Computed values

Compound & Space group & System & expt. & Method & Remark & Thermal expansion coefficient along the c axis at 300 K [10⁻⁶/K] \\
\hline
3R-AgAlO₂ & - & at a pressure of 3 GPa & - & r2SCAN meta-GGA & doubtful: the k-mesh, or the interpolation on it, may be too coarse & 2.896 \\
Te & P3₁21 & at a pressure of 1.5 GPa & Te (A8, P3121) at ambient pressure: linear thermal expansion coefficient = -1.6 10⁻⁶/K (along c) & DFT (PBEsol) & doubtful: two programs disagree under PBEsol & 4.675 \\
cristobalite-type BPO₄ & - & - & linear thermal expansion coefficient = 2.1 10⁻⁶/K (powder, along c, 298 to 1173 K, high-temperature X-ray diffraction) & r2SCAN meta-GGA & doubtful: two programs disagree under PBEsol & -2.370 \\